MEAM (force field) run on L12 Co3V finished: V/N = 11.2 Å³/atom; vs lab value: Co3V (P6/mmm): volume = 11.21 Å³/atom (diffraction)
RS-DDH run on C6H8N2O2 (P21/c, No. 14) finished: calculated band-gap energy = 4.44 eV
DFT-r2SCAN run on PdY (Cmcm, No. 63) finished: aggregate shear-wave velocity V_S = 1.959 km/s, elastic Debye temperature θ_D = 233.0 K
PET-OMat-S (machine-learned potential) run on K2Tl3 (I4/mmm) finished: lowest zone-centre optic mode frequency (negative when imaginary) = -29.84 cm-1
DFT-r2SCAN run on S8Ta9 (P1, No. 1) finished: mass density = 10.27 g/cc, average nearest-neighbor distance = 2.512 angstrom, length of lattice vector a = 6.701 angstrom, length of lattice vector b = 6.942 angstrom, lattice parameter c = 6.966 angstrom, mean first-shell distance at the Ta site = 2.694 angstrom
DFT-HSE06 run on S2ScSr (Imma, No. 74), P-1 ordering finished: calculated band-gap energy = 0.00 eV
DFT-HSE06 run on InN4Sc2Y (Cm, No. 8) finished: calculated band-gap energy = 2.03 eV
DFT (LDA) run on Sn4Se5S (C2/m) (remark: doubtful: it includes the strain energy of another functional's geometry) finished: formation energy from the elements = -0.37 eV atom⁻¹